Computed values

Calculations on SnIn12Si11Se36 [P3m1] with HSE06+D3 yield a magnetic moment of 0.00 μB per atom.

With r2SCANh, we obtain for Sn15Zn16TiAs8P24 [P1] a calculated band gap of 1.54 eV.

Calculations on TiMg4Ge3O12 [R-3] (ion: Cu, by: interstitial, directions: 1) with r2SCAN (on a learned potential's structures, which DFT didn't relax again where its forces were small, with any size correction from that potential's own relaxations) yield a migration barrier for interstitial Cu along the easiest path of 1.15 eV.

With r2SCAN, we obtain for tetragonal caesium azide [I4/mcm] a formation energy of -0.19 eV per atom. In the lab, CsN3 (I4/mcm) shows a formation enthalpy of -9.92 kJ/mol, or -0.0257 eV/atom.

With r2SCAN, we obtain for GaRbH3 [P-1] a calculated band gap of 3.79 eV.

With optB86b-vdW, we obtain for ordered Sn0.5Ge0.5Te0.5Se0.25S0.25 [Pmc2_1] a density of 5.78 g/cm³ and an energy above competing phases of 25 meV/atom.

With r2SCAN+rVV10, we obtain for the (110) surface of Ce2Y2O7 [Fd-3m] (remark: may be polar) a surface energy of 1.07 J/m².

With r2SCAN+rVV10, we obtain for Ga2Fe2S5 [P6_3/mmc] a formation energy of -0.66 eV per atom.

With r2SCANh, we obtain for PbCu16Zn8Ge7S32 [P-4] a formation energy of -0.59 eV per atom.

Calculations on α-BaZn2As2 [Pnma] with HSE06 yield a calculated band gap of 0.76 eV. Measurements on BaZn2As2 (tetragonal ThCr2Si2-type (beta), I4/mmm) find a band gap of 0.23 eV (ceramic, four-probe dc conductivity).

With r2SCAN, we obtain for In3Rh2Sb [Pn-3m] a shear modulus of 38 GPa and a Young's modulus of 101 GPa.

With RPBE, we obtain for full-Heusler TiFe2Ge (compare: mixture) a volume in RPBE of 12.37 Å³ per atom and a formation energy in RPBE of -0.414 eV per atom.

Calculations on Sr2Ca3CdO6 [Fddd] with r2SCAN yield a calculated band gap of 3.48 eV.

Calculations on VMnCuO4(010) surface [Cmcm] (on: cation) with r2SCAN+U yield an adsorption energy of H2O on a metal or metalloid ion of -0.89 eV, an adsorption energy of NH3 on a metal or metalloid ion of -0.95 eV and an adsorption energy of H2O on a metal or metalloid ion less that of NH3 of 0.06 eV.

With r2SCAN+rVV10, we obtain for indium orthoarsenate [Pbcn] a bulk modulus of 191 GPa.

With r2SCAN, we obtain for ordered FeAs0.25P0.75 [Pm] a density of 6.79 g/cm³, an energy above competing phases of 29 meV/atom, a cohesive energy of 4.30 eV/atom and a states at Fermi level of 0.10 per eV per atom.

With r2SCAN, we obtain for Al4TaTiLi2 [P4/mmm] a shear modulus of 70 GPa and a Young's modulus of 164 GPa.

Calculations on TlGaO2 [P41212] with r2SCANh yield a magnetic moment of 0.00 μB per atom.

With r2SCAN+rVV10, we obtain for Be2ZnTe3 [P6_1] a density of 5.34 g/cm³, an energy above competing phases of 16 meV/atom and a cohesive energy of 3.30 eV/atom.

With r2SCAN+rVV10, we obtain for Pd2Mn3 [C2/m] a formation energy of -0.41 eV per atom.

With r2SCAN, we obtain for Zr3Si(100) surface [P4_2/n] a work function of 3.49 eV.

Calculations on La2NaSb3O11 [Pn-3] with HSE06 yield a calculated band gap of 2.69 eV.

Calculations on MgZnSe2 [Pmc21] with r2SCAN yield a formation energy of -1.15 eV per atom.

With r2SCAN+rVV10, we obtain for the (0001) surface of Mg2RuCl6 [R-3] an ionization energy of 5.79 eV.

With r2SCAN+rVV10, we obtain for SrBaC3 [P-1] a calculated band gap of 0.72 eV.

With r2SCAN+rVV10, we obtain for TbCsS2 [P6_3/mmc] a volume of 28.8 Å³ per atom.

Calculations on GaInPdYb(001) surface [Pnma] with r2SCAN (remark: on (001), next to Ga and Yb) yield a barrier to splitting gaseous H2 in r2SCAN of 0.13 eV, a barrier to splitting adsorbed H2 in r2SCAN of 0.26 eV and a transition-state energy for splitting H2 in r2SCAN of 0.13 eV.

Calculations on the (110) surface of Sc2Fe2RuAl [C2/m] with r2SCAN yield a work function of 3.13 eV.

Calculations on VAgRb2Te4 [Fddd] with r2SCAN+rVV10 yield a calculated band gap of 0.84 eV.

Calculations on BiFe(BO3)2 [R-3] with HSE06 yield a volume of 10.8 Å³ per atom.

With r2SCAN+rVV10, we obtain for Ta10Te5Se13 [Cm] a largest atomic moment of 1.09 μB, a magnetisation of 0.00 T, a size of the spin polarisation at Fermi level of 0.00 % and a lead of parallel spins over the best other order of -4 meV per magnetic atom.

Calculations on Li on Be's site in ZnBeSnSiN4 [Pc] with the study of a defect (r2SCAN, against HSE06's band edges, with one trapped carrier's self-interaction removed) yield a defect's formation energy in mid-gap, under the growth that favours it of 1.32 eV.